PBE gives the (001) surface of monoclinic ZrO2 (P21/c) (5.2 Å film) an electron affinity (EA) of 3.0 eV. When ZrO2 (phase not stated) is measured, the electron affinity is 2.5 eV.
r2SCAN+D3(BJ) predicts that a neutral Te-on-Se antisite (3-fold site) in triclinic Sb$_2$SeTe$_2$ (P1, No. 1) (30-atom cell) has a calculated energy of the lowest unoccupied state relative to the highest occupied state of 0.112 eV.
PET-OMat-S (machine-learned potential) predicts that a neutral vacancy on the Bi sublattice in half-Heusler YPtBi (24-atom cell, from the pure elements) has a formation enthalpy of 2.9 eV.
HSE06 predicts that the (11-20) surface of wurtzite ZnTe (P63mc) (8.7 Å film) has an ionization energy of 5.9 eV. Experimentally, ZnTe (F-43m) has an ionisation energy of 5.79 eV.
LDA gives a (001)-oriented surface of alpha-cristobalite SiO$_2$ (P4$_1$2$_1$2, No. 92) (10.3 Å film) an ionization energy of 8.2 eV. Measurements on SiO2 (amorphous) find an ionisation energy of 9.4 eV.
HSE06@PBE predicts that monoclinic Ga$_6$PAs$_5$ (Cm, No. 8) has a calculated electronic band gap of 1.1 eV.
SevenNet-l3i5 (machine-learned potential) gives a neutral vacancy on the Sn sublattice in trigonal SnPtSSe$_3$ (P3m1, No. 156) (24-atom cell, from the pure elements) (remark: doubtful: it includes the strain energy of another functional's geometry) a formation enthalpy of 3.1 eV.
AM05 predicts that a neutral Pd-on-Li antisite in Heusler LiPd$_2$Ga (Fm$\bar{3}$m, No. 225) (32-atom cell) (remark: doubtful) has a DOS within ~0.4 eV of E$_F$ of 0.367 states/eV per atom.
PBEsol+D3 gives a (010)-oriented surface of monoclinic GeSi$_2$N$_4$ (P2$_1$/m, No. 11) (7.4 Å film) (remark: doubtful: it includes the strain energy of another functional's geometry) a γ$_{surf}$ of 2.9 J/m^2.
PBEsol predicts that a (010)-oriented surface of orthorhombic AlNbO$_4$ (Pnc2, No. 30) (4.6 Å film) has a calculated electronic band gap of 3.9 eV.
PBE gives a sheet of GaTe an electron affinity (EA) of 3.8 eV.
PET-OMAD-S (machine-learned potential) gives a (110)-oriented surface of orthorhombic Ru$_2$IrAg (Pmmm, No. 47) (6.7 Å film) a γ$_{surf}$ of 2.0 J/m^2.
PBE gives a slab cut parallel to the (0001) plane of Mg$_3$Sn (about 13 Å thick, with In for the outermost Mg) (remark: doubtful) a DOS within ~0.2 eV of E$_F$ of 0.453 states/eV per atom.
PBE predicts that GeAs (I4mm) has a calculated electronic band gap of 0.0 eV. When GeAs (monoclinic layered, C2/m) is measured, the band gap is 0.8 eV (single crystal, 77 K, scanning tunnelling spectroscopy).
PBE gives the (100) surface of CsLaCdN2 (Cmc21) (7.4 Å film) an electron affinity (EA) of 1.5 eV.
WC predicts that a (10$\bar{1}$0)-oriented surface of trigonal NbMo$_2$ (P$\bar{3}$m1, No. 164) (7.9 Å film) (remark: doubtful: it includes the strain energy of another functional's geometry) has a γ$_{surf}$ of 2.7 J/m^2.
SevenNet-l3i5 (machine-learned potential) predicts that rhombohedral In$_5$Sb$_4$Bi (R3m, No. 160) has an elastic stiffness c44 of 10.50 GPa.
PBEsol predicts that a (101)-oriented surface of tetragonal TiSb$_2$ (I4/mcm, No. 140) (8.7 Å film) has a DOS within ~0.2 eV of E$_F$ of 0.676 states/eV per atom.
HSE06@PBE predicts that rhombohedral PbSnSSe (R3m, No. 160) has a calculated lowest direct bandgap of 0.184 eV.
SevenNet-0+D3(BJ) (machine-learned potential) gives Ga2BP3 (Pm) a bulk modulus of 92 GPa.
LDA predicts that a two-dimensional (2D) nanosheet of monoclinic Bi$_3$SbTe$_6$ (Cm, No. 8) (2 layers) has a calculated lowest direct bandgap of 0.537 eV.
MACE-MPA-0 (machine-learned potential) gives Ge₆Mn₆Y (P6/mmm, #191) a cell volume per atom of 15 Å³ per atom.
PET-OMAD-S (machine-learned potential) predicts that monoclinic Na$_3$YIn$_2$S$_6$ (C2/m, No. 12) has a formation energy from the elements of -1.2 eV/atom.
PET-OMat-S+D3(BJ) (machine-learned potential) predicts that the (110) surface of ZnO (F-43m) (8.2 Å film) has a γ$_{surf}$ of 1.2 J/m^2.
revPBE predicts that a two-dimensional (2D) nanosheet of 1T-TaS$_2$ (3 layers) has a WF of 5.0 eV. Experiment gives TaS2 (P-3m1) a work function of 5.2 eV.
PBEsol predicts that InGaP2 (Pmn21) has an a of 3.992 angstrom, a lattice parameter b of 8.022 angstrom, a length of lattice vector c of 5.648 angstrom, a ρ of 4.527 g/cm³, an avg. NN distance r$_{NN}$ of 2.396 angstrom and a shortest interatomic distance d$_{min}$ of 2.352 angstrom.
PBEsol predicts that pyrite-type SnO2 (Pa-3) has an a of 5.103 angstrom, a ρ of 7.531 g/cm³, an avg. NN distance r$_{NN}$ of 2.084 angstrom and a shortest interatomic distance d$_{min}$ of 2.084 angstrom. In the lab, SnO2 (tetragonal, P42/mnm) shows a density of 7 g/cm³.
PBE+D3(BJ) predicts that a two-dimensional (2D) nanosheet of α-SnO (4 layers) has an ionization energy of 4.2 eV. In the lab, SnO (P4/nmm) shows an ionisation energy of 4.65 eV (film, p-type, measured in air, photoelectron spectroscopy in air).
r2SCAN+D3(BJ) gives a two-dimensional (2D) nanosheet of orthorhombic PbO (Pmn2$_1$, No. 31) (4 layers) (remark: doubtful) an average electron effective mass of 0.27 m₀.
PW91 predicts that a (10$\bar{1}$1)-oriented surface of trigonal CaZn$_2$As$_2$ (P$\bar{3}$m1, No. 164) (6.4 Å film) has an ionization energy of 4.8 eV.
r2SCAN predicts that an Ag substitutional on Cd (next to 3 S and 3 Se) in trigonal Cd$_4$Mg$_2$S$_3$Se$_3$ (P$\bar{3}$m1, No. 164) (8.33% Ag) (remark: doubtful) has a DOS within ~0.4 eV of E$_F$ of 0.142 states/eV per atom.
SCAN predicts that a (10$\bar{1}$0)-oriented surface of 2H-GaP (13.4 Å film) has an ionization energy of 5.5 eV. Experiment gives GaP (F-43m) an ionisation energy of 6.01 eV.